First-principles data

Task: estimate the DFT-PBEsol result for rock-salt BaO (at 1 GPa).
Answer: computed band gap E$_{g}$ 1.81 eV
In the lab, BaO (Fm-3m) at ambient pressure shows a band gap of 3.95 eV.

Task: estimate the HSE06@PBE result for GeSi$_{2}$O$_{6}$ (space group C2, No. 5) (-3% biaxial strain in the (001) plane).
Answer: computed band gap E$_{g}$ 6.76 eV

Q: What does DFT-PBE give for HfSiO$_{4}$ (space group Cmmm, No. 65)?
A: The computed band gap E$_{g}$ is 1.93 eV.
When HfSiO4 (amorphous) is measured, the band gap is 6.0 eV.

Task: estimate the GW (G0W0 from PBE) result for Ga$_{2}$AlAs$_{3}$ (space group P3m1, No. 156) (-2.4% biaxial strain in the (10-10) plane, other dimensions held).
Answer: computed band gap E$_{g}$ 1.49 eV